SevenNet-0 (machine-learned potential) predicts that Nd2CuS4 in I4/mmm has a second-order elastic constant C44 of 14.16 GPa.

MACE-MPA-0 (machine-learned potential) gives MnVSi2 in P21 (-2.4% [010] uniaxial strain) a volume of 12.4 A^3/atom.

PET-OMat-S (machine-learned potential) gives VCr2O6 in P-421m an energy per atom referenced to the P42/mnm atomic arrangement of -9.794 meV per atom.

DFT (PBE) predicts that CrB-type manganese monoboride has a volume of 8.3 A^3/atom. When MnB (Pnma) is measured, the volume is 8.59 Å³/atom (300 K, diffraction).

optB88-vdW gives ordered Sc0.5Ga0.5N in R-3m a hole effective mass mh* harmonically averaged over directions of 0.620 m₀.

DFT (PBE) predicts that Pr3LaCo8P8 in P4/mmm (remark: 4f levels left out) has a calculated lowest unoccupied minus highest occupied band energy on the Brillouin-zone sampling grid (can exceed the band gap, 0 if smaller than 0.1 eV) of 0.00 eV.

MACE-MPA-0 (machine-learned potential) predicts that Cd2InGaO5 in P63/mmc has a volume of 14.1 A^3/atom.

DFT (PBEsol) gives Cd2MgN2 in I4/mmm a density of electronic states g(E) within roughly 0.2 eV on either side of the Fermi level of 0.267 states/eV per atom.

DFT-LDA predicts that Mg2Co3Ni3C2 in P-4m2 (+3% biaxial strain in the (001) plane) has a density of electronic states g(E) within roughly 0.2 eV on either side of the Fermi level of 0.653 states/eV per atom, an E_strain of 25.24 meV per atom and a ⟨σ∥⟩ (tension positive) of 12.34 GPa.

DFT (PBE) predicts that Co2CrSi in Fm-3m has a ρ_calc of 7.361 g/cm3, an average nearest-neighbor distance of 2.439 Å, a length of lattice vector a of 5.632 Å and an average nearest-neighbor distance at the 8-coordinate Cr site of 2.439 Å.

DFT (PBE) gives OsFe3B4 in Pm (+1% biaxial strain in the (001) plane) a length of lattice vector a of 4.142 Å, a b of 2.986 Å, a unit-cell parameter c of 5.608 Å, a ρ_calc of 9.602 g/cm3, an average nearest-neighbor distance of 1.984 Å and a d_min(Os–first shell) of 2.195 Å.

DFT (PBE) gives Hf10MnSb5 in I422 a volume of 21.1 A^3/atom.